HSE06 hybrid DFT gives SrTiIrIn (space group F-43m) a calculated energy gap of 1.0 eV.

CAM-B3LYP gives Cd2Mg2SSe3 (space group Amm2) a calculated energy gap of 5.1 eV.

r2SCAN+rVV10 gives B1 InN (+1% uniaxial strain along [111]) a V/N of 13 Å³ per atom. In the lab, unstrained InN (P63mc) shows a volume of 15.39 Å³/atom (diffraction).

r2SCAN+D3(BJ)-ATM gives Ca3GeO5 (space group P-43m) a total (electronic + ionic) dielectric constant of 11.

HSE06 hybrid DFT gives LaAuCu4 (space group F-43m) a V/N of 16 Å³ per atom.

DD-PBE0 gives 1T-HfSe2 (-0.8% uniaxial strain along [1-100]) a calculated minimum direct band gap of 1.964 eV. Measurements on unstrained HfSe2 (1T, P-3m1) find a smallest direct gap of 2.02 eV (reflectivity).

PET-OMat-S (machine-learned potential) predicts that CaYC4 (space group Cmmm) has a lowest zone-center optical phonon frequency (negative if imaginary) of 91.01 1/cm.

rMS-RPBEl predicts that Zr3PdCu2Al3 (space group P-62m) has an electronic DOS in a window of about ±0.2 eV centered on the Fermi energy of 0.491 states/eV per atom.

HSE06+D3 predicts that IBr3 (space group P-1) (at 1 GPa) has a V/N of 34 Å³ per atom.

DFT-LDA gives Ti4Bi2Sb5As (space group Amm2) (-2.4% biaxial strain in the (010) plane) an electronic DOS in a window of about ±0.4 eV centered on the Fermi energy of 0.455 states/eV per atom, a strain energy per atom of 16.06 meV/atom and an average in-plane stress (tensile positive) of -5.361 GPa.

r2SCAN meta-GGA gives CsRbLi2Hg2S4 (space group Cmm2) an electron band mass of 0.58 mₑ.

DFT (PBEsol) predicts that ScPdNiGa (space group F-43m) has a bulk modulus K of 146 GPa.

DFT (PBEsol) predicts that Ta4Nb3Ti (space group P4/mmm) has a V/N of 17 Å³ per atom.

HSE06 hybrid DFT gives MgB2Se2S2 (space group Cm) (remark: doubtful: it includes the strain energy of another functional's geometry) an energy relative to the composition-weighted average of MgB2S4 and MgB2Se4 in their I4/m forms of 6.564 meV/atom.

rev-vdW-DF2 gives CaAl2PtPb (space group Fmm2) an electronic DOS in a window of about ±0.4 eV centered on the Fermi energy of 0.350 states/eV per atom.

HSE06 hybrid DFT gives NaCl-type SnP a V/N of 21 Å³ per atom.

OFR2 gives Hf2Sn (space group I4/mcm) a formation energy of -0.3 eV atom⁻¹.

r2SCAN meta-GGA predicts that YRhIn2 (space group Cmcm) has a bulk modulus K of 96 GPa.

PBEsol+D3 predicts that In2PAs (space group R3m) (+3% biaxial strain in the (0001) plane, other dimensions held) has a strain energy per atom of 20.80 meV/atom and an average in-plane stress (tensile positive) of 3.851 GPa.

HSE06 hybrid DFT gives PbSe2 (space group Pnnm) a lattice constant a of 5.709 Å, a b of 7.371 Å, a cell parameter along the c axis of 4.598 Å, a density of 6.268 g/cm³ and an average nearest-neighbor distance ⟨d_NN⟩ of 2.595 Å.

OFR2 predicts that Si2N2O (space group Cmc21) (+0.8% biaxial strain in the (100) plane) has a strain energy per atom of 1.137 meV/atom and an average in-plane stress (tensile positive) of 2.189 GPa.

HISS gives Al5P2AsBi2 (space group I-4m2) (on the lattice of Al5P2AsSb2) a calculated minimum direct band gap of 1.148 eV.

DFT (PBEsol) gives TiNbAl6 (space group P4/mmm) (remark: without LO-TO splitting) a highest phonon wavenumber at q = 0 (without LO–TO splitting) of 357 1/cm.

DFT-LDA predicts that Ca2Mg2AsS2Cl (space group Imm2) (remark: doubtful: it includes the strain energy of another functional's geometry) has a formation energy of -1.6 eV atom⁻¹.